Q: What does HSE06+D3(BJ) give for 18R-SnSe₂?
A: The calculated band gap is 1.3 eV.
Measurements on SnSe2 (P-3m1) find a band gap of 1.05 eV (approximate value).

Task: estimate the PET-MAD-S 1.6 (machine-learned potential) result for B3 BeTe (+1.2% [110] uniaxial strain).
Answer: energy relative to the unstrained cell 1.005 meV/atom and uniaxial stress, positive in tension 1.151 GPa

Q: What does DFT-PBEsol give for orthorhombic Ge₅Sn [Cmmm, #65]?
A: The calculated band gap is 0.0 eV.

Task: estimate the DFT-PBEsol result for orthorhombic palladium silver selenide (PdAg₂Se) [Cmcm, #63] (-1.5% equibiaxial strain in (001)).
Answer: volume 17 Å³ per atom

Task: estimate the PET-OMat-S (machine-learned potential) result for hexagonal molybdenum cobalt germanide (MoCoGe) [P6₃/mmc, #194] (P = 6 GPa).
Answer: enthalpy relative to the Pnma structure 105.0 meV/atom

Task: estimate the DFT-PBEsol result for Cr3In [Pm-3n] (remark: doubtful: the cell is unstable against strain in DFT).
Answer: longitudinal speed of sound in a polycrystal 5.747 km/s, transverse speed of sound in a polycrystal 2.523 km/s and elastic Debye temperature 358.6 K

Q: What does HSE06+D3(BJ) give for monoclinic C₁₂H₈AgN₅O₃ [C2, #5] (remark: doubtful)?
A: The mean electron effective mass is 2.90 electron masses.

Q: What does DFT-r2SCAN give for cubic Rh-Cd compound Rh₇Cd [Fm3̄m, #225] (at the lattice parameters of Rh₇In)?
A: The mean distance to the nearest neighbour is 2.727 Å and the mean distance from the Cd site to its 12 nearest neighbours is 2.727 Å.

Task: estimate the MS1 result for monoclinic C₂H₆S₆ [P2₁/c, #14].
Answer: hole mass (harmonic mean over directions) 3.104 m_e

Q: What does DFT-r2SCAN give for orthorhombic tantalum cobalt selenide (TaCoSe₅) [Cmcm, #63] (remark: doubtful: it includes the strain energy of another functional's geometry)?
A: The formation energy is -0.5 eV per atom.

Task: estimate the PET-OMat-S (machine-learned potential) result for In2AlN2Sb [P-3m1].
Answer: volume 16 Å³ per atom

Q: What does r²SCAN+D3(BJ) give for beta-V₂O₅ (+1% [010] uniaxial strain)?
A: The calculated smallest direct gap is 2.028 eV.
In experiments on unstrained V2O5 (Pmmn), the smallest direct gap is 2.3 eV (powder, diffuse reflectance).

Task: estimate the DFT-PBEsol result for tetragonal Ta-Ru compound Ta₈Ru [I4/mmm, #139] (+3% equibiaxial strain in (100)).
Answer: volume 18 Å³ per atom

Q: What does SevenNet-0+D3(BJ) (machine-learned potential) give for trigonal GaInLu₂C₂O₂ [P3m1, #156]?
A: The volume is 14 Å³ per atom.

Q: What does PET-OMAD-S (machine-learned potential) give for trigonal La-Ti-Nb-Bi compound La₆TiNbBi₁₀ [P3̄1m, #162] (-0.5% equibiaxial strain in (0001))?
A: The volume is 29 Å³ per atom.

Task: estimate the DFT-r2SCAN result for hexagonal zirconium nitride (ZrN) [P6̄2m, #189] (at the lattice parameters of ZrO).
Answer: mean distance to the nearest neighbour 2.210 Å and mean distance from the N site to its 5 nearest neighbours 2.242 Å

Task: estimate the PET-MAD-S 1.6 (machine-learned potential) result for hexagonal TeS [P6₃mc, #186].
Answer: volume 39 Å³ per atom

Q: What does DFT-r2SCAN give for PbO2 [I41/amd] (+3% biaxial strain in the (100) plane) (remark: doubtful)?
A: The density of states within about 0.2 eV of the Fermi level is 0.620 states/eV per atom.

Task: estimate the r²SCAN+D3(BJ) result for CTe2 [Pa-3].
Answer: shear modulus (Hill average) 2.49 GPa, Young's modulus (Hill average) 6.71 GPa, elastic constant C11 10.46 GPa, elastic constant C12 5.95 GPa, elastic constant C44 2.65 GPa and Poisson's ratio (Hill average) 0.350

Q: What does DFT-PBEsol give for monoclinic ordered W₀.₂₅Mo₀.₇₅N [C2/m, #12] (+2% [001] uniaxial strain)?
A: The volume is 10 Å³ per atom.

Task: estimate the SevenNet-0 (machine-learned potential) result for triclinic In₃AlP₂Bi₂ [P1, #1].
Answer: volume 31 Å³ per atom

Q: What does HSE06+D3(BJ) give for monoclinic silver gold sulfide (AgAuS₂) [C2/m, #12] (biaxially strained by +2.25% in the (010) plane, cell otherwise fixed) (remark: doubtful)?
A: The calculated smallest direct gap is 1.679 eV.

Q: What does HLE17 give for monoclinic HgPbSrO₂Cl₂ [Cm, #8] (at the lattice parameters of BaPbHgO₂Cl₂)?
A: The calculated smallest direct gap is 3.741 eV.

Task: estimate the WC result for Ge [R-3m].
Answer: density of states within about 0.2 eV of the Fermi level 0.470 states/eV per atom and mean Fermi velocity 14.16 10⁵ m/s